First-principles data

Formula & Space group & System & expt. & Theory & Remark & Result \\
\hline
O₄Pb₃ & P2₁/c, No. 14 & - & - & r²SCAN & - & bulk modulus 21 GPa \\
Ti5Si2N8 & P-3m1 & - & - & r²SCAN & - & theoretical density 4.54 g/cm³; E_compound − E_competing phases 67 meV per atom; E_coh per atom 6.38 eV atom⁻¹; density of states at the Fermi level 0.28 per eV per atom \\
AlC₂Hf₂Ta & P6₃/mmc, No. 194 & - & - & r²SCAN & - & magnetization M 0.0 μB per atom \\
AsNdOZn & P4/nmm, No. 129 & - & - & r²SCAN & - & theoretical density 6.78 g/cm³; E_compound − E_competing phases -92 meV per atom \\
(310) Cu₃Se₂TaTe₂ surface & F-43m, No. 216 & - & - & r²SCAN+rVV10 & - & γ_surf 0.7 J/m2 \\
half-Heusler PtSnZr & - & - & - & vdW-DF3-opt2 & - & E_f -1.0 eV atom⁻¹ \\
Mg₄PoSe₃ & Pmn2₁, No. 31 & - & - & r²SCAN+rVV10 & - & magnetization M 0.0 μB per atom \\
Ru3GaAs2 & P212121 & - & - & r²SCAN+rVV10 & - & E_f -0.2 eV atom⁻¹ \\
AuTi & P4/nmm, No. 129 & - & - & r²SCAN & the magnetic order is undecided & magnetization M 0.0 μB per atom \\
CoO₁₂Rb₂Te₃ & C2/m, No. 12 & - & - & r²SCAN+U & - & atomic volume 16 A^3/atom \\
zinc blende BeTe & - & - & band gap = 2.7 eV (zincblende) & QSGW & - & computed Eg 3.5 eV \\
Al₂₂O₄₀Zn₇ & C2, No. 5 & - & - & r²SCAN & - & theoretical density 4.31 g/cm³; E_compound − E_competing phases 27 meV per atom; E_coh per atom 5.93 eV atom⁻¹ \\
alpha-AlCaF₅ & - & - & - & HSE06 & - & computed Eg 9.6 eV \\
Au₂OsTa₄ & I4/mmm, No. 139 & - & - & r²SCAN & - & theoretical density 18.16 g/cm³; E_compound − E_competing phases 94 meV per atom; E_coh per atom 6.85 eV atom⁻¹; density of states at the Fermi level 0.73 per eV per atom \\
CuSe₂Y & Pnma, No. 62 & - & - & r²SCAN & - & atomic volume 23 A^3/atom \\
MgO & Fm-3m & interstitial Ag & - & r²SCAN, against HSE06's band edges & - & donor ionization energy ΔED from the conduction band edge 0.89 eV; defect acceptor level above the valence band edge 6.30 eV; depth of the deepest CTL from the closest band edge 1.17 eV \\
Cu₂IrZn & Cmcm, No. 63 & - & - & r²SCAN & - & magnetization M 0.0 μB per atom \\
Ni₁₅Pr₂ & R-3m, No. 166 & - & - & r²SCAN & - & bulk modulus 161 GPa \\
SiTc₃ & P4/mmm, No. 123 & - & - & a learned potential, on a structure that the potential relaxed and DFT didn't & - & MLIP-relaxed volume (no DFT relaxation) 13.45 A^3/atom; MLIP formation energy (MLIP-relaxed structure, no DFT relaxation) -0.240 eV atom⁻¹; MLIP energy above competing phases (MLIP-relaxed structure, no DFT relaxation) 70 meV per atom \\
Sr2Be(SO4)(OH)2F2 & C2 & - & - & a search for surface states (r²SCAN) & may differ on a face or cut of like energy & computed energy range of the band gap covered by surface states 0.61 eV; computed in-gap extent of occupied surface states above the bulk VBM 0.50 eV; computed band gap narrowing due to unoccupied surface states 0.11 eV \\
thiospinel CuS₄Ti₂ & - & - & - & r²SCAN & - & maximum magnetic moment on an individual atom 0.31 μB; spontaneous magnetization 0.07 T; absolute spin polarisation at the Fermi level 55 %; energy gain of the FM state over the most stable alternative spin configuration 7 meV per magnetic atom \\
BaNaO₆TaZr & P4/nmm, No. 129 & - & - & r²SCAN & - & theoretical density 6.42 g/cm³; E_compound − E_competing phases 12 meV per atom; E_coh per atom 6.62 eV atom⁻¹ \\
Bi₂In₃O₈ & C2/m, No. 12 & - & - & r²SCAN & - & bulk modulus 123 GPa \\
(110) Ac₂N₃Os surface & Immm, No. 71 & - & - & r²SCAN+rVV10 & - & γ_surf 1.1 J/m2 \\
Ge₃KP₃ & Pbam, No. 55 & - & - & r²SCAN+rVV10 & - & atomic volume 25 A^3/atom \\
BeO₇Si₃ & Aem2, No. 39 & - & - & HSE06 & - & computed lowest direct bandgap 7.73 eV; theoretical density 2.52 g/cm³; E_compound − E_competing phases 33 meV per atom \\
Cu4ScIn3Si4S16 & P-4 & - & - & DD-r²SCANH with spin-orbit coupling & - & computed Eg 3.1 eV \\
CaCuSe4O10 & P-1 & - & - & r²SCAN+U+rVV10 & - & shear elastic modulus 16 GPa; modulus of elasticity 39 GPa \\
Ag₆BiO₈ & Fm-3m, No. 225 & - & - & r²SCAN+rVV10 & - & theoretical density 6.53 g/cm³; E_compound − E_competing phases 56 meV per atom; E_coh per atom 3.29 eV atom⁻¹; density of states at the Fermi level 0.57 per eV per atom \\
rock salt MgSe & Fm-3m, No. 225 & - & - & an optimally tuned hybrid (PBE-based) & - & tuned short-range exact-exchange admixture 36.9 %; spread of the Wannier function used for tuning 2.31 Å² \\
Lu2MgGeO6 & P21/c & - & - & HSE06 & - & magnetization M 0.0 μB per atom \\
(10-13) CuO₂Ti₄ surface & P6₃/mmc, No. 194 & - & - & r²SCAN & - & electron work function 3.8 eV \\